formula; symmetry; system; functional; remark; volume [Å³/atom]; measured
WTi2; I4/mmm; (001) biaxial strain, ε = -0.75%; PET-OMAD-S (machine-learned potential); -; 16.0; -
MgAlCH; P4/mmm; -; SevenNet-0 (machine-learned potential); doubtful: it relaxed to a cell whose proportions differ from the given one's by over 8%; 9.6; -
Pb2SSe; R-3m; -; PBEsol; -; 26.9; -
AlCu; P4/mmm; (001) biaxial strain, ε = +2.25%; PBE+D3; -; 13.1; unstrained AlCu (C2/m): volume = 14.03 Å³/atom (diffraction)
La11Ni4In9; Cmmm; -; PBE; -; 27.4; -
Ta3WVC5; Imm2; (001) biaxial strain, ε = +2%; MACE-MPA-0 (machine-learned potential); -; 10.9; -
In2TeS; Fdd2; -; PBE; -; 31.1; -
Sn3GeSi2N8; Pm; uniaxial strain ∥ [010]: -0.75%; PBE; -; 13.8; -
Ba2TiSnO6; P4/mmm; -; PBEsol; -; 13.3; -
Ag3CuCl2Br2; R-3m; at 4 GPa; LDA; doubtful: it relaxed to a cell whose proportions differ from the given one's by over 8%; 18.3; -
ZrO2; P4_2/nmc; -; PBEsol; -; 11.1; volume = 11.13 Å³/atom (diffraction)
W3Tc; Pm-3n; -; revPBE; -; 16.1; -
AlTaO4; P-4m2; -; r2SCAN; -; 9.8; AlTaO4 (C2/m): volume = 11.73 Å³/atom (diffraction)
TaReMo2P4; Pmm2; +2% biaxial strain in the (001) plane; PET-MAD-S 1.6 (machine-learned potential); -; 15.0; -
Heusler AuAgZn2; -; -; PBEsol; -; 15.2; volume = 15.60 Å³/atom (diffraction)
Be4TeSe7; F-43m; -; PBE; -; 24.5; -
WSSe; Cm; -1.6% biaxial strain in the (100) plane; PBE+D3(BJ); -; 18.2; -
La2AuGe3Si3; Amm2; at 1 GPa; MACE-MPA-0 (machine-learned potential); -; 21.6; -
Mo2S3Se; Pmm2; -; GFN1-xTB (tight binding); doubtful: it relaxed to a cell whose proportions differ from the given one's by over 8%; 18.5; -
Ce2CdSnO6; R3; -; MACE-MPA-0+D3(BJ) (machine-learned potential); -; 15.4; -
Ta5W2C7; R-3m; (0001) biaxial strain, ε = +0.75%; PET-OMat-S (machine-learned potential); -; 11.1; -
Ta3BiN4O4; Cm; -; r2SCAN; -; 14.2; -
W2MoSi6; C2/m; uniaxial strain ∥ [001]: -1.2%; SevenNet-l3i5 (machine-learned potential); -; 13.6; -
Al2AsSb; P3m1; -; r2SCAN; -; 26.1; -